First-principles data

With B3LYP, we obtain for the cesium lutetium titanium oxide CsLuTi₂O₆ (No. 38) (at 1.5 GPa) a theoretical band gap E_g of 4.13 eV.
Calculations on the vanadium ruthenium germanide V₆RuGe (No. 200) with GGA-PBE yield a D_calc of 7.317 g/cm^3, an average distance from each atom to its closest neighbor of 2.439 angstrom, a unit-cell parameter a of 4.774 angstrom and an average distance from the Ru site to its 12 nearest neighbors of 2.663 angstrom.
Calculations on B2 ruthenium monosilicide (on the lattice of RuAl) with PW91 (remark: doubtful) yield a DOS near E_F (about ±0.2 eV) of 0.147 states/eV per atom.
With SevenNet-0+D3(BJ) (machine-learned potential), we obtain for Ga₄P₂AsSb (No. 25) (+2% biaxial strain in the (100) plane) an energy relative to the unstrained structure of 6.199 meV per atom and an average in-plane stress (σ_xx + σ_yy)/2 (tensile > 0) of 2.211 GPa.
Calculations on the hafnium zirconium oxide HfZr₃O₈ (No. 115) (+1.5% biaxial strain in the (001) plane) with PW91 yield a volume of 11.7 Å^3/atom.
With GGA-PBE, we obtain for the copper manganese platinum sulfide Cu₂MnPtS₄ (No. 121) a theoretical band gap E_g of 0.00 eV.
Calculations on Cd₂SSe (No. 187) with HSE06 yield a theoretical smallest direct gap of 0.668 eV.
Calculations on the tin silicide Sn₅Si₆ (No. 15) with TPSS yield a DOS near E_F (about ±0.4 eV) of 0.464 states/eV per atom.
Calculations on GaAl3PAs3 (R3m) (+1% biaxial strain in the (0001) plane) with GGA-PBE yield a directionally averaged hole effective mass (harmonic mean) of 0.195 m0, an energy relative to the unstrained structure of 2.167 meV per atom and an average in-plane stress (σ_xx + σ_yy)/2 (tensile > 0) of 1.535 GPa.
With GGA-PBEsol, we obtain for Rb₂AgPO₄ (No. 11) an average distance from the P site to its 4 nearest neighbors of 1.561 angstrom.
With GGA-PBE, we obtain for NaGe (I41/acd) a theoretical smallest direct gap of 0.748 eV.
With SevenNet-l3i5 (machine-learned potential), we obtain for Pd₂BC₂ (No. 139) an E_form of 0.78 eV per atom.
Calculations on Ti2CN (P4/mmm) with r²SCAN yield a volume of 9.8 Å^3/atom.
Calculations on the sodium gallium niobium oxide Na₈GaNbO₈ (No. 12) with SevenNet-l3i5 (machine-learned potential) yield a G_H of 13.79 GPa, a modulus of elasticity (Hill average) of 37.25 GPa, a ν_VRH of 0.350, a longitudinal sound velocity v_l (polycrystalline) of 4.611 km/s, an isotropic aggregate V_S of 2.215 km/s and a Debye characteristic temperature from elastic data of 296.9 K.
In the lab, unstrained La2O3 (P-3m1) shows a highest zone-centre phonon of 408 cm⁻¹ (single crystal, Raman spectroscopy). Calculations on hexagonal lanthanum oxide (-2.4% biaxial strain in the (0001) plane) with PET-OMat-S+D3(BJ) (machine-learned potential) (remark: without LO-TO splitting) yield a maximum zone-center phonon frequency (no LO-TO splitting) of 443 cm-1.
In experiments on unstrained TiC (Fm-3m), the longitudinal speed of sound is 10.03 km/s (298 K), the transverse speed of sound is 6.1 km/s (ceramic, 96% dense, pulse-echo ultrasonic) and the Debye temperature is 841 K. In experiments on unstrained TiC (face centered cubic, Fm-3m), the Poisson's ratio is 0.19. With r²SCAN, we obtain for TiC (Fm-3m) (on the lattice of TiN) a ν_VRH of 0.229, a longitudinal sound velocity v_l (polycrystalline) of 11.04 km/s, an isotropic aggregate V_S of 6.548 km/s and a Debye characteristic temperature from elastic data of 1020 K.
With PET-MAD-S 1.6 (machine-learned potential), we obtain for La₂NCl₃ (No. 72) (-0.5% biaxial strain in the (001) plane) an energy relative to the unstrained structure of 0.318 meV per atom and an average in-plane stress (σ_xx + σ_yy)/2 (tensile > 0) of -0.426 GPa.
With GGA-PBE, we obtain for NaCs3H4 (Pmmm) (remark: without LO-TO splitting) a maximum zone-center phonon frequency (no LO-TO splitting) of 765 cm-1.
Calculations on AuZn2SbO4 (P2/m) with GGA-PBEsol yield a volume of 13.8 Å^3/atom.
Calculations on B₆N₅Sb (No. 38) with rev-vdW-DF2 yield a DOS near E_F (about ±0.4 eV) of 0.128 states/eV per atom.
With GGA-PBEsol, we obtain for MgZn₄S₃Se₂ (No. 160) (-2.4% biaxial strain in the (0001) plane) a unit-cell parameter a of 3.810 angstrom, a c of 48.86 angstrom, a D_calc of 4.378 g/cm^3, an average distance from each atom to its closest neighbor of 2.338 angstrom, a shortest center-to-vertex distance in the Zn coordination polyhedron of 2.309 angstrom and a longest Zn bond length in the first coordination shell of 2.432 angstrom.
Calculations on the yttrium scandium indium nitride YSc₂InN₄ (No. 119) (+2% biaxial strain in the (001) plane) with WC yield a theoretical smallest direct gap of 0.701 eV.
With PET-MAD-S 1.6 (machine-learned potential), we obtain for magnesium tin nitride (MgSnN₂) (No. 160) (+3% biaxial strain in the (11-20) plane) an energy relative to the unstrained structure of 19.38 meV per atom and an average in-plane stress (σ_xx + σ_yy)/2 (tensile > 0) of 7.184 GPa.
With GGA-PBE, we obtain for ZrTi2N3 (P-3m1) (+1.5% uniaxial strain along [0001], other dimensions held) a DOS near E_F (about ±0.2 eV) of 0.386 states/eV per atom, an energy relative to the unstrained structure of 3.184 meV per atom and an applied uniaxial stress (σ > 0 for tension) of 6.495 GPa.